Computed values

1. Ag2PbGeO4 (space group P-3m1), at 6 GPa: DFT (LDA) change in volume -5.674 %
2. TiGeO₄ (space group P-42₁m, #113): DFT-PBE electron effective mass 1.45 m_e
3. Cd₇S₄Se₃ (space group R3m, #160): DFT (r2SCAN) electron effective mass 0.12 m_e
4. Ag2S (space group Cmcm), -1.5% biaxial strain in the (001) plane: RPBE (remark: without LO-TO splitting) highest zone-center phonon 282 cm-1
5. CuTlAsCl (space group P3m1, #156), at 2 GPa: DFT (LDA) volume 23.8 Å³/atom
6. cadmium tin antimonide CdSnSb₂ (space group R3m, #160), -3% equibiaxial strain in (0001): revTPSS density of states within about 0.2 eV of the Fermi level 0.217 states/eV per atom, mean Fermi velocity 5.364 10⁵ m/s
7. niobium iron carbide Nb₇Fe₆C₈ (space group P6/m, #175): DFT-PBE lattice constant a 9.566 Å, lattice constant c 2.996 Å
8. pyrite-type CdSe₂ (space group Pa-3, #205): hybrid DFT (HSE06) calculated band gap 1.49 eV
9. magnesium zinc oxide MgZnO₂ (space group Cmmm, #65), -1.6% equibiaxial strain in (001): DFT-PBE longest distance from O to its first shell of neighbours 2.026 Å, strain normal to the (001) plane 1.535 %
10. TiMo₂ intermetallic (space group Fmmm, #69), [010] axis strained uniaxially by -1%: EAM (force field) volume 16.1 Å³/atom
11. lithium formate monohydrate (LiCH₃O₃), at 1 GPa: r2SCAN+D3(BJ) volume 8.8 Å³/atom
12. ZrS2 (space group P-3m1), -1.5% biaxial strain in the (0001) plane: PET-OMat-S+D3(BJ) (machine-learned potential) volume 21.3 Å³/atom
13. GeO₂ (germanium(IV) oxide) (space group C2/c, #15), +1% equibiaxial strain in (001): HSE06@PBE calculated band gap 5.45 eV [experiment: unstrained GeO2 (rutile, P42/mnm): optical gap 5.35 eV (direct-allowed transition)]
14. ReAg2Cl6 (space group R-3): r2SCAN+rVV10 (remark: not the ground state) hole mass (harmonic mean over directions) 1.605 m_e, largest spin moment on one atom 1.792 μB
15. AuTe2I (space group Pmma), -1% biaxial strain in the (001) plane: DFT-PBEsol volume 29.6 Å³/atom [experiment: unstrained AuTe2I (Pmma): volume 30.24 Å³/atom (diffraction)]
16. Mg₂Ag₃In₃ intermetallic (space group P-6m2, #187), +2.4% biaxial strain parallel to (0001), zero out-of-plane strain: DFT (LDA) density of states within about 0.2 eV of the Fermi level 0.283 states/eV per atom, energy relative to the unstrained cell 10.56 meV/atom, mean in-plane stress, positive in tension 3.438 GPa
17. A-type yttrium sesquioxide, -2% equibiaxial strain in (10-10): CHGNet 0.3.0 (machine-learned potential) (remark: without LO-TO splitting) highest zone-center phonon 504 cm-1 [experiment: unstrained Y2O3 (Ia-3): highest zone-centre phonon 592 cm⁻¹ (powder, Raman)]
18. potassium osmium calcium oxide KOsCa₂O₆ (space group Fm-3m, #225): MACE-MPA-0 (machine-learned potential) volume 15.3 Å³/atom
19. HfN (hafnium(III) nitride) (space group F-43m, #216): DFT (r2SCAN) (remark: doubtful: it includes the strain energy of another functional's geometry) formation energy -1.63 eV/atom [experiment: HfN (B1, Fm-3m): formation enthalpy -88.2 kcal/mol (298 K)]
20. Ta4GeAlC2 (space group P-6m2): DFT (LDA) density of states within about 0.2 eV of the Fermi level 0.393 states/eV per atom
21. h-boron nitride (space group P6₃/mmc, #194), [1-100] axis strained uniaxially by +1.5%: HSE06@PBE calculated band gap 4.74 eV [experiment: unstrained BN (hexagonal (α-BN), P63/mmc): band gap 6.0 eV (approximate)]
22. Hf₂TaC₂N (space group P-3m1, #164): MACE-MPA-0 (machine-learned potential) volume 11.7 Å³/atom
23. CrMnO3 (space group R-3): MACE-MPA-0 (machine-learned potential) (remark: without LO-TO splitting) highest zone-center phonon 477 cm-1
24. AuCl, sheet, on the lattice of AuBr: hybrid DFT (HSE06) calculated band gap 3.46 eV
25. magnesium zinc selenide MgZn₄Se₅ (space group R3m, #160), cell parameters taken from CdZn₄Se₅: DFT-PBEsol hole mass (harmonic mean over directions) 0.257 m_e
26. YScBN₃ (space group Pm, #6): DFT (r2SCAN) calculated smallest direct gap 1.403 eV
27. InGaO3 (space group R3c): DFT (r2SCAN) hole mass (harmonic mean over directions) 1.545 m_e
28. TaMoSe3Te (space group P3m1): rVV10 volume 23.3 Å³/atom
29. cadmium zinc sulfide CdZnS₂ (space group P3m1, #156): DFT-PBEsol lattice constant a 3.938 Å, lattice constant c 13.06 Å, density 4.581 g/cm³, mean distance to the nearest neighbour 2.389 Å, shortest distance from S to its first shell of neighbours 2.314 Å, longest distance from S to its first shell of neighbours 2.513 Å
30. Na2AgI3 (space group P-3m1), +0.8% biaxial strain in the (0001) plane: DFT-PBEsol (remark: without LO-TO splitting) highest zone-center phonon 179 cm-1
31. Ni3Cu3Sn2 (space group Pmm2): DFT-PBEsol (remark: doubtful: it includes the strain energy of another functional's geometry) formation energy -0.11 eV/atom
32. tantalum niobium nitride TaNbN₂ (space group C2/m, #12), +3% equibiaxial strain in (001): revPBE density of states within about 0.2 eV of the Fermi level 0.188 states/eV per atom